First-principles data

compound & symmetry & method & shear modulus of a randomly oriented polycrystal [GPa] & polycrystalline Young's modulus E [GPa] & ν_iso & elastic stiffness coefficient c11 [GPa] & elastic stiffness coefficient c12 [GPa] & elastic stiffness coefficient c13 [GPa] & lab value \\
\hline
B2 thallium bromide & - & DFT (PBEsol) & 11.1 & 29.2 & 0.320 & 43.5 & 18.8 & 18.8 & shear modulus 8.9 GPa, Young's modulus 24 GPa, Poisson's ratio 0.33, C11 37.8 GPa (cubic, single crystal, 293 K), C12 14.8 GPa (cubic, single crystal, 298 K) \\
half-Heusler HfCoSb & - & DFT (r2SCAN) & 92.2 & 231 & 0.252 & 305 & 80.6 & 80.6 & Young's modulus 192 GPa (half-Heusler, polycrystal, PEM) \\
cubic perovskite barium stannate & - & AM05 & 95.4 & 235 & 0.234 & 277 & 82.7 & 82.7 & shear modulus 99.9 GPa (cubic, ceramic), Young's modulus 244 GPa (powder, ultrasonic pulse-echo), Poisson's ratio 0.221 (polycrystal, 95% dense, ultrasonic pulse-echo) \\
cubic perovskite potassium magnesium fluoride & - & vdW-DF3-opt2 & 48.3 & 119 & 0.230 & 140 & 40.1 & 40.1 & shear modulus 48.75 GPa (cubic perovskite, 293 K, Hill average of single-crystal elastic constants, ultrasonic pulse), Poisson's ratio 0.234 (cubic perovskite, 298 K, Hill average of single-crystal elastic constants, ultrasonic pulse), C11 138.5 GPa (298 K, ultrasonic pulse superposition), C12 44.1 GPa (298 K, ultrasonic pulse superposition) \\
filled skutterudite LaRu4Sb12 & - & r²SCANh & 59.7 & 152 & 0.269 & 221 & 53.5 & 53.5 & C11 167.6 GPa (single crystal, 77 K, ultrasound) \\
L12 ScAl3 & Pm-3m & SCAN & 74.5 & 176 & 0.184 & 195 & 42.2 & 42.2 & shear modulus 68 GPa, Young's modulus 166 GPa (295 K), Poisson's ratio 0.201 \\
cubic gadolinium hexaboride & Pm-3m & vdW-DF2 & 99.3 & 247 & 0.244 & 436 & 23.5 & 23.5 & Young's modulus 209 GPa (polycrystal, 96.7% dense), C11 467 GPa (single crystal, 200 K, ultrasonic), C12 51 GPa (single crystal, 200 K, ultrasonic) \\
monoclinic sodium nickel oxide & - & RPBE & 57.3 & 142 & 0.241 & 118 & 70.3 & 40.8 & - \\